DFT results

MACE-MPA-0 (machine-learned potential) gives GdSnN [P4/nmm] a G$_{Hill}$ of 13.18 GPa, an isotropic Young's modulus in the Voigt–Reuss–Hill (VRH) scheme of 34.65 GPa, an elastic constant C$_{11}$ of 54.47 GPa, an elastic constant C$_{12}$ of 37.63 GPa, an elastic constant C$_{13}$ of 12.62 GPa and an elastic constant C$_{33}$ of 50.75 GPa.
HSE predicts that RhCu$_{3}$ [P$\bar{6}$m2, hexagonal] has a calculated bandgap of 0.0 eV.
PET-MAD-S 1.6 (machine-learned potential) predicts that Tl$_{2}$GeS [I$\bar{4}$2d, tetragonal] has a mean atomic volume of 30 A^3/atom.
GGA-PBEsol gives GaPOSe$_{2}$S [P1, triclinic] a B$_{0}$ of 24 GPa.
WC gives Ta3Nb3Cd3Ag [Amm2] a mean atomic volume of 18 A^3/atom.
r²SCAN gives Cd$_{4}$ZnS$_{2}$Te$_{3}$ [R3m, rhombohedral] a mean atomic volume of 30 A^3/atom.
r²SCAN+SOC gives V$_{4}$SiSnC$_{2}$ [P$\bar{6}$m2, hexagonal] a mean atomic volume of 12 A^3/atom.
HSE gives Sn$_{4}$Si$_{3}$C [P3m1, trigonal] (+2.25% (0001) biaxial strain, out-of-plane dimension fixed) a min. optical phonon freq. at Γ (imag. as negative) of 49.23 cm⁻¹.
r²SCAN predicts that BaPdZn$_{2}$ [R$\bar{3}$m, rhombohedral] has a min. optical phonon freq. at Γ (imag. as negative) of 52.22 cm⁻¹.
r²SCAN predicts that Hf$_{6}$ZrTiPd$_{4}$ [I4mm, tetragonal] has a heat of formation of -0.5 eV atom⁻¹.
HSE gives magnesium metaphosphate [P$\bar{3}$1m, trigonal] (constrained to the MgAs$_{2}$O$_{6}$ lattice) a min. optical phonon freq. at Γ (imag. as negative) of 174.7 cm⁻¹.
MACE-MPA-0 (machine-learned potential) gives TaVGa [Imma] (+1% biaxial strain in the (100) plane) a min. optical phonon freq. at Γ (imag. as negative) of 79.07 cm⁻¹.
r²SCAN gives ordered AlP$_{0.125}$As$_{0.875}$ [R3m, rhombohedral] a min. optical phonon freq. at Γ (imag. as negative) of 39.18 cm⁻¹, a directionally averaged lattice thermal conductivity κ$_{L}$ at 300 K of 63.58 W m⁻¹ K⁻¹, a basal-plane (⊥ c) lattice thermal conductivity at T = 300 K of 71.01 W m⁻¹ K⁻¹, a lattice contribution to the c-axis thermal conductivity at 300 K of 48.72 W m⁻¹ K⁻¹ and a Tr(κ$_{L}$)/3 at 300 K with zero isotopic mass variance of 63.58 W m⁻¹ K⁻¹.
HSE gives Mg$_{2}$YCu$_{2}$ [I4/mmm, tetragonal] an electronic DOS in a window of about ±0.2 eV centered on the Fermi energy of 0.473 states/eV per atom.
PBE0 gives zinc germanium dinitride [I$\bar{4}$2d, tetragonal] (+0.5% biaxial strain parallel to (001)) a calculated direct band gap of 3.630 eV. Experiment gives unstrained ZnGeN2 (Pna21) a band gap of 3.2 eV.
LDA predicts that KLi$_{2}$Sb [Amm2, orthorhombic] has an electron band mass of 0.21 m₀.
HSE12s gives Ga$_{4}$AlN$_{4}$P [R3m, rhombohedral] a mean atomic volume of 13 A^3/atom.
MACE-MPA-0 (machine-learned potential) predicts that Hf$_{4}$PtZn [Cmmm, orthorhombic] (remark: without LO-TO splitting) has a maximum zone-center phonon frequency (no LO-TO splitting) of 163 cm⁻¹.
G0W0+BSE gives Mg$_{2}$ZnO$_{3}$ [P$\bar{6}$m2, hexagonal] (+2% biaxial strain parallel to (0001)) a refractive index n at 589 nm with electron-hole interaction of 1.851.
PET-OMat-S (machine-learned potential) predicts that TiGeO4 [I-4m2] (-2% biaxial strain in the (001) plane) has a mean atomic volume of 11 A^3/atom.
PET-MAD-S 1.6 (machine-learned potential) gives CaZnPH [R$\bar{3}$m, rhombohedral] a heat of formation of -0.8 eV atom⁻¹.
optPBE-vdW gives PdAuAgCu [I$\bar{4}$m2, tetragonal] an electronic DOS in a window of about ±0.2 eV centered on the Fermi energy of 0.299 states/eV per atom and a Fermi velocity averaged over the Fermi surface of 9.137 10⁵ m/s.
LDA predicts that HgGa$_{2}$Se$_{2}$ [R$\bar{3}$m, rhombohedral] (remark: doubtful: it relaxed to a cell whose proportions differ from the given one's by over 8%) has a heat of formation of -0.3 eV atom⁻¹.
PET-MAD-S 1.6 (machine-learned potential) gives Rb2H2S [C2/c] a G$_{Hill}$ of 5.41 GPa, an isotropic Young's modulus in the Voigt–Reuss–Hill (VRH) scheme of 14.66 GPa, an isotropic Poisson ratio (VRH) of 0.356, a longitudinal wave speed c$_{L}$ in a polycrystal of 2.919 km/s, an isotropic aggregate V$_{S}$ of 1.382 km/s and a Θ$_{D}$ (elastic) of 160.3 K.
r²SCAN+D3(BJ)-ATM predicts that Ba$_{2}$Sn$_{3}$O$_{8}$ [C2/m, monoclinic] has a static k value of 10.
PBE0 predicts that zinc orthogermanate [Cmmm, orthorhombic] (remark: without LO-TO splitting) has a maximum zone-center phonon frequency (no LO-TO splitting) of 754 cm⁻¹. In experiments on Zn2GeO4 (R-3), the highest zone-centre phonon is 802 cm⁻¹ (micro-Raman).
rev-vdW-DF2 gives BaPdInSn$_{2}$ [I4mm, tetragonal] a heat of formation of -0.6 eV atom⁻¹.
GGA-PBEsol predicts that Ba$_{2}$AgAuSb$_{2}$ [Pc, monoclinic] (under uniaxial strain of +1% in the [100] direction) has a min. optical phonon freq. at Γ (imag. as negative) of 42.78 cm⁻¹.
r²SCAN+SOC predicts that CGe2Si5 [R3m] has an electronic DOS in a window of about ±0.2 eV centered on the Fermi energy of 0.058 states/eV per atom.
GAM gives ZrNi$_{2}$Si$_{2}$ [I4/mmm, tetragonal] (-2.25% biaxial strain parallel to (110)) a min. optical phonon freq. at Γ (imag. as negative) of 226.8 cm⁻¹.
PBEsol+DMFT predicts that Ag2AuTlTiS4 [P-42m] has a largest long-lived d-shell local moment in the paramagnetic state of 0.045 μB and an instantaneous d-shell moment (maximum over sites) of 1.501 μB.
LDA gives ordered LaSb$_{0.2}$P$_{0.8}$ [Immm, orthorhombic] an electronic DOS in a window of about ±0.2 eV centered on the Fermi energy of 0.147 states/eV per atom.